We ran BLYP on rock-salt tantalum(IV) carbide (+0.8% uniaxial deformation along [110]) and found that its calculated band gap is 0.0 eV.
When HfNiGa (P-62m) (-1.5% biaxial strain in the (0001) plane) is calculated with DFT-r2SCAN, the strain normal to the (0001) plane is 2.199 %.
When B2GaAl2N5 (I-4m2) is calculated with PET-OMat-S+D3(BJ) (machine-learned potential) (remark: without LO-TO splitting), the top optical phonon is 1027 cm⁻¹.
As measured, PdS2 (Pbca) has a volume of 18.99 Å³/atom (diffraction). We ran DFT (LDA) on 1T-palladium disulfide (P3̄m1, No. 164) and found that its volume is 16 Å³ per atom.
When Rh3Li2 (R-3m) is calculated with MACE-MPA-0 (machine-learned potential), the bulk modulus is 93 GPa.
When W₂CoPt₂Si₄ (tungsten cobalt platinum silicide) (P3m1, No. 156) is calculated with SOGGA11, the calculated band gap is 0.0 eV.
We ran DFT-r2SCAN on CaCoRuGe2 (F222) (F222 order) and found that its calculated band gap is 0.0 eV.
We ran HSE06+D3 on Pt₂TiS₃Se₃ (P3m1, No. 156) (ε_biax = +1.6% in the (0001) plane) and found that its calculated smallest direct gap is 0.774 eV, its energy relative to the unstrained cell is 5.729 meV/atom and its mean in-plane stress, positive in tension is 2.809 GPa.
When β-IrTi (Pm3̄m, No. 221) (pressurized to 12 GPa) is calculated with DFT-PBEsol (remark: doubtful: two programs disagree under PBEsol), the refractive index at 589 nm is 3.286 and the extinction coefficient at 193 nm is 2.486.
We ran DFT-r2SCAN on RhBaO₆I (P312, No. 149) (pressurized to 10 GPa) (remark: doubtful: two programs disagree under PBEsol) and found that its calculated band gap is 2.3 eV.
When PtSnS₂Te₂ (Imm2, No. 44) (-2% uniaxial deformation along [010]) is calculated with DFT-PBEsol, the calculated band gap is 0.0 eV.
When Ge₅Si₃ (P4̄m2, No. 115) is calculated with DFT-PBEsol, the shear modulus (Hill average) is 53.64 GPa, the Young's modulus (Hill average) is 131.2 GPa, the elastic constant C11 is 158.7 GPa, the elastic constant C12 is 26.52 GPa and the elastic constant C13 is 52.26 GPa.